[HSE06] Ba2Si3O8 in P21, (100) surface, ending in O over Ba, from the bulk band edges: ionization energy = 7.2 eV
[HSE06] Ba2RuO2Se2 in C2/m, (20-1) surface, ending in Ba over O, from the bulk band edges: ionization energy = 3.5 eV
[HSE06] SrMgAsF(100) in P4/nmm, no. 129, SrMgAsF termination above SrMgAsF, from the bulk band edges: ionization energy = 4.3 eV
[HSE06] K3Ta2AsS11 in Cc, (110) surface, ending in 2 S over K, from the bulk band edges: ionization energy = 6.3 eV
[HSE06] Cu2CdSiTe2S2(110) in C2, no. 5, a half layer of Te termination above Cu, from the bulk band edges: ionization energy = 5.8 eV
[r2SCAN] Ag2Al2TeS3(110) in C2, no. 5, S termination above Al, from the bulk band edges: ionization energy = 6.1 eV
[HSE06] Cu2InGaSe4 in I-4, (101) surface, ending in Se over Ga, from the bulk band edges: ionization energy = 5.7 eV
[HSE06] ScAlTe3 in Ama2, (010) surface, ending in Te over Te and Al, from the bulk band edges: ionization energy = 5.6 eV
[HSE06] Cd4TeSe2S(102) in I-42m, no. 121, Cd4TeSe2S termination above Cd4TeSe2S, from the bulk band edges: ionization energy = 6.1 eV
[r2SCAN] Ge2O3F2(110) in P-1, no. 2, O termination above F (out of GeF), a half layer of F, Ge (out of GeF), Ge, O and O, from the bulk band edges: ionization energy = 8.2 eV
[HSE06] BaNd2CoO5(011) in Immm, no. 71, a half layer of Ba termination above O, from the bulk band edges (remark: 4f levels left out): ionization energy = 3.4 eV
[r2SCAN+U] YCo3O6(010) in C2/m, no. 12, CoO2 termination above YCoO2, from the bulk band edges: ionization energy = 6.6 eV
[HSE06] SrLa2RhO6 in P21/c, (001) surface, ending in O over 2 La, from the bulk band edges: ionization energy = 4.2 eV
[r2SCAN] AgSCN(10-1) in C2/c, no. 15, a half layer of Ag2N2 termination above C, from the bulk band edges: ionization energy = 5.7 eV
[HSE06] laurionite-type Ba(OH)I(100), H termination above Ba, from the bulk band edges: ionization energy = 5.6 eV
[HSE06] Mg2HgCdSe4(110) in I-42m, no. 121, HgCdSe2 termination above Mg2Se2, from the bulk band edges: ionization energy = 6.6 eV
[HSE06] tetragonal SrSnO3(100), O termination above SrSnO, from the bulk band edges: ionization energy = 7.6 eV; vs lab value: SrSnO3 (Pnma): ionisation energy = 7.923 eV (film, 11 nm, in situ UPS)
[HSE06] Sr2MgH6(0001) in P-3m1, no. 164, Sr termination above 3 H, from the bulk band edges: ionization energy = 4.2 eV
[HSE06] Au2SnF8(1-11) in P-1, no. 2, F termination above F and AuF, from the bulk band edges: ionization energy = 9.9 eV
[HSE06] thortveitite-type Mg2As2O7(010), Mg termination above 2 O, from the bulk band edges: ionization energy = 8.5 eV
[r2SCAN] tetragonal YOF(101), F termination above O, from the bulk band edges: ionization energy = 4.9 eV
[HSE06] NaBr·2H2O(010) in P2_1/c, no. 14, H termination above O, from the bulk band edges: ionization energy = 7.3 eV
[HSE06] AgInO(SO4) in C2/c, no. 15, (100)-oriented surface, O termination above O and AgInOS, from the bulk band edges: ionization energy = 7.2 eV
[r2SCAN] Cu3PO4 in P-3m1, (10-12) surface, ending in 2 O (out of Cu2O2) over Cu, P, half a plane of O, 2 Cu (out of Cu2O2) and O, from the bulk band edges: ionization energy = 5.4 eV